At the DFT (r2SCAN) level, Rb₂KAlF₆ (space group Fm-3m) shows a dE_g/dP of 149 meV/GPa, a calculated band gap volume deformation potential of -6.77 eV, a calculated a_V (lowest direct gap) of -6.77 eV and a bulk modulus (K) of 45.3 GPa.
According to r2SCAN+rVV10, CH₇F₅N₄Zr (space group Pnma) has a dE_g/dP of -59.4 meV/GPa, a calculated band gap volume deformation potential of 1.56 eV, a calculated a_V (lowest direct gap) of 1.33 eV and a bulk modulus (K) of 26.3 GPa.
According to r2SCAN+U, V₄Mo₂O₁₃ (space group P1) has a dE_g/dP of -11.1 meV/GPa, a calculated band gap volume deformation potential of 0.73 eV, a calculated a_V (lowest direct gap) of 1.25 eV, a logarithmic derivative of the magnetic moment with respect to volume of -0.09 and a bulk modulus (K) of 66.3 GPa.
At the DFT (r2SCAN) level, GaAlP₂ (space group P-4m2) shows a dE_g/dP of -18.4 meV/GPa, a calculated band gap volume deformation potential of 1.64 eV, a calculated a_V (lowest direct gap) of 1.74 eV and a bulk modulus (K) of 89.1 GPa.
At the DFT (r2SCAN) level, CsSb(SO₄)₂ (space group P2₁2₁2₁) shows a dE_g/dP of -53.3 meV/GPa, a calculated band gap volume deformation potential of 1.05 eV, a calculated a_V (lowest direct gap) of 0.98 eV and a bulk modulus (K) of 19.7 GPa.
At the r2SCAN+rVV10 level, C₅H₁₀N₂O (space group Cc) shows a dE_g/dP of -120 meV/GPa, a calculated band gap volume deformation potential of 1.38 eV, a calculated a_V (lowest direct gap) of 1.20 eV and a bulk modulus (K) of 11.5 GPa.
According to DFT (r2SCAN), Cu₂MnGeTe₂S₂ (space group C2) has a dE_g/dP of 33.4 meV/GPa, a calculated band gap volume deformation potential of -2.08 eV, a calculated a_V (lowest direct gap) of -2.08 eV, a logarithmic derivative of the magnetic moment with respect to volume of 0.11 and a bulk modulus (K) of 62.5 GPa.
According to DFT (r2SCAN), AgGaO₂ (silver gallate) (space group R3m) has a dE_g/dP of 16.9 meV/GPa, a calculated band gap volume deformation potential of -2.65 eV, a calculated a_V (lowest direct gap) of -4.43 eV and a bulk modulus (K) of 156 GPa. When AgGaO2 (delafossite, R-3m) is measured, the bulk modulus is 172 GPa (powder, high-pressure X-ray diffraction).